DFT results

Q: What does GW (G0W0 from PBE) give for 2H-SnS<sub>2</sub> (space group P-3m1, no. 164) (remark: doubtful: the k-points may have missed a band edge, or a crossing of bands)?
A: The calculated band gap is 2.0 eV.
Experiment gives SnS2 (P-3m1) a band gap of 2.22 eV (hexagonal, 300 K).

Q: What does HSE06@PBE give for ordered Sn<sub>0.25</sub>Ge<sub>0.25</sub>Si<sub>0.5</sub>O<sub>2</sub> (space group C2, no. 5) (+2.4% equibiaxial strain in (100))?
A: The calculated band gap is 5.1 eV.

Task: estimate the HSE06@PBE result for Ta<sub>2</sub>HfMgO<sub>8</sub> (space group P2, no. 3).
Answer: calculated smallest direct gap 5.779 eV

Q: What does PET-OMAD-S (machine-learned potential) give for In<sub>2</sub>RhLi (space group Fm-3m, no. 225)?
A: The volume is 17 Å³ per atom.

Q: What does PBEsol give for ordered Mg<sub>0.25</sub>Zn<sub>0.75</sub>O (space group P3m1, no. 156) (-1% equibiaxial strain in (0001))?
A: The calculated band gap is 1.1 eV.
In the lab, Mg0.25Zn0.75O (alloy, wurtzite, P63mc) shows a band gap of 3.8 eV (film, 300 K, optical absorption).

Task: estimate the GW (G0W0 from PBE) result for AlN (space group P6<sub>3</sub>/mmc, no. 194).
Answer: calculated band gap 3.3 eV
Measurements on AlN (wurtzite, P63mc) find a band gap of 6.28 eV (300 K).

Task: estimate the WC result for NbHfB<sub>4</sub> (space group P6/mmm, no. 191).
Answer: volume 9 Å³ per atom

Task: estimate the PBEsol result for FeSb<sub>2</sub> (space group Pa-3, no. 205).
Answer: density of states within about 0.4 eV of the Fermi level 1.224 states/eV per atom, spin polarisation near the Fermi level -53.36 %, largest spin moment on one atom 1.409 μB and energy relative to the Pnnm structure 232.2 meV/atom

Q: What does optB88-vdW give for AuK<sub>2</sub>F<sub>4</sub> (space group C2/m, no. 12)?
A: The density of states within about 0.2 eV of the Fermi level is 0.520 states/eV per atom.

Task: estimate the PBEsol result for Ti2Si3C5 (space group R3m).
Answer: mean electron mass 0.70 electron masses

Q: What does PBE give for Ti<sub>2</sub>MgO<sub>5</sub> (space group Cmc2<sub>1</sub>, no. 36)?
A: The energy relative to the Cmcm structure is 21.74 meV/atom.

Task: estimate the PBEsol result for a sheet of W2SeTe3 (+1.5% biaxial strain in its plane) (remark: doubtful: the gap is so narrow that the bands may be crossed or inverted).
Answer: calculated smallest direct gap 0.090 eV

Q: What does r2SCAN0 give for ordered Ge<sub>0.875</sub>Si<sub>0.125</sub> (space group P3m1, no. 156) (uniaxial strain ε = -0.75% along [11-20])?
A: The calculated band gap is 1.6 eV.

Task: estimate the r2SCAN+SOC result for Sn<sub>4</sub>Ni<sub>3</sub> (space group C2/m, no. 12).
Answer: density of states within about 0.2 eV of the Fermi level 0.388 states/eV per atom

Task: estimate the LAK result for ordered Ga<sub>0.5</sub>Al<sub>0.5</sub>As (space group Cm, no. 8).
Answer: calculated band gap 1.9 eV

Task: estimate the PBE result for Ti3Pd3GeSi2 (space group P-62m) (at 12 GPa).
Answer: density of states within about 0.2 eV of the Fermi level 0.501 states/eV per atom